Calculated properties

[LDA] Ni2W in No. 71: average DOS within approximately ±0.2 eV of the Fermi level = 0.607 states/eV per atom, average electron speed at the Fermi level = 4.162 10⁵ m/s
[rSCAN] AlPt2 in No. 225: average DOS within approximately ±0.2 eV of the Fermi level = 0.306 states/eV per atom, average electron speed at the Fermi level = 10.01 10⁵ m/s
[WC] CuRu2 in No. 155: average DOS within approximately ±0.2 eV of the Fermi level = 1.301 states/eV per atom
[GGA-PBEsol] Ir2CaAs2 in No. 139, at the lattice parameters of SrIr2As2: average DOS within approximately ±0.2 eV of the Fermi level = 0.414 states/eV per atom
[LAK] ordered ZrS1.5Te0.5 in No. 156, +1% (0001) biaxial strain: average DOS within approximately ±0.2 eV of the Fermi level = 0.187 states/eV per atom
[SCAN] ordered LaIn0.5Ga1.5Al2 in No. 38, +1.6% [001] uniaxial strain: average DOS within approximately ±0.2 eV of the Fermi level = 0.483 states/eV per atom
[HSE] Ti2N in No. 194: average DOS within approximately ±0.2 eV of the Fermi level = 0.683 states/eV per atom
[TM] TiGe in No. 194: average DOS within approximately ±0.2 eV of the Fermi level = 0.502 states/eV per atom, average electron speed at the Fermi level = 3.347 10⁵ m/s
[vdW-DF-cx] PbSiC in Imm2: average DOS within approximately ±0.2 eV of the Fermi level = 0.342 states/eV per atom
[HSE] Cu2YGeAs in No. 107, at the lattice parameters of YRu2GeAs (remark: doubtful): average DOS within approximately ±0.2 eV of the Fermi level = 0.240 states/eV per atom
[LDA (VWN)] MnSb2 in No. 140: average DOS within approximately ±0.2 eV of the Fermi level = 0.566 states/eV per atom, maximum atom-resolved spin moment = 3.190 μ_B; vs lab value: MnSb2 (Pnnm): ordered moment 2.7 μB (for Mn, 4 K, powder neutron diffraction)
[r²SCAN+D3(BJ)] SnMgCa2N in No. 123 (remark: doubtful): average DOS within approximately ±0.2 eV of the Fermi level = 0.348 states/eV per atom
[r²SCAN] In2RhPd in No. 123: average DOS within approximately ±0.2 eV of the Fermi level = 0.467 states/eV per atom, average electron speed at the Fermi level = 5.689 10⁵ m/s, free-carrier plasma energy averaged over all directions = 5.964 eV, ħω_p,ab = 5.366 eV, Drude plasma frequency for light polarized along c = 7.008 eV, product of resistivity and electron mean free path, averaged over directions = 11.22 10⁻¹⁶ Ω m²
[LDA] RhRuAl2 in Fm-3m, on the lattice of RhCoAl2: average DOS within approximately ±0.2 eV of the Fermi level = 0.258 states/eV per atom, average electron speed at the Fermi level = 8.702 10⁵ m/s
[LDA] Si3Ge2Sn in No. 156: average DOS within approximately ±0.2 eV of the Fermi level = 0.067 states/eV per atom
[HSE] Ca2AgPt3 in R-3m: average DOS within approximately ±0.2 eV of the Fermi level = 0.423 states/eV per atom, shear modulus (VRH average) = 47.81 GPa, Young's modulus E in the Hill approximation = 126.1 GPa, elastic stiffness constant C11 = 200.0 GPa, elastic stiffness constant C12 = 83.55 GPa, elastic stiffness constant C13 = 75.30 GPa